Simulation summary

Calculations on TlGe3SbTe5 (Cm) with r2SCAN+rVV10 yield a mean atomic volume of 29.7 Å3/atom.

With spin-polarised G0W0@HSE06 (with PBEsol+U's spin-orbit coupling added), we obtain for CaVO₂ (calcium vanadium oxide) (R3̄m) a conduction band edge spin splitting (HSE06+G0W0 with SOC) of 0.00 eV, a SOC-corrected G₀W₀ bandgap (HSE06 starting point) of 3.71 eV and an E(lowest empty d) − E_CBM (G₀W₀/HSE06 + SOC) of 0.24 eV.

With DFT-r2SCAN, we obtain for Ba₃AlS₄Cl (Pnma) a mean atomic volume of 27.9 Å3/atom. When Ba3AlS4Cl (Pnma) is measured, the volume is 27.31 Å³/atom (296 K, diffraction).

Calculations on CdBeS₂ (cadmium beryllium sulfide) (Pna2₁) with derived from G0W0@HSE06 yield a G0W0 correction to the HSE06 band gap of 0.63 eV.

Calculations on NaBaTeF (P4/nmm) with r2SCAN+rVV10 yield a magnetization M of 0.00 μB per atom.

Calculations on the (011) surface of Fe₁₃Pt₃ intermetallic (Amm2) with DFT-r2SCAN yield a surface energy of 2.28 J/m^2.

With DFT-r2SCAN, we obtain for ZrP₂Se₆ (R3) a computed band-gap energy of 1.94 eV.

Calculations on KBaAlH₆ (potassium barium aluminum hydride) (F4̄3m) with DFT-r2SCAN yield an enthalpy of formation of -0.46 eV/atom.

Calculations on CdGe₂O₅ (P1̄) with r2SCAN+rVV10 yield a mean atomic volume of 11.1 Å3/atom.

Calculations on Ag₂ZnSiTe₄ (I4̄2m) with DFT-r2SCAN yield a mean atomic volume of 29.9 Å3/atom.

With DFT-r2SCAN, we obtain for the (201) surface of LiSbS (P4/nmm) a surface energy of 0.24 J/m^2.

With DFT-r2SCAN, we obtain for the (001) surface of Ni5GaAs (P4/mmm) (no spin) a surface energy of 1.79 J/m^2.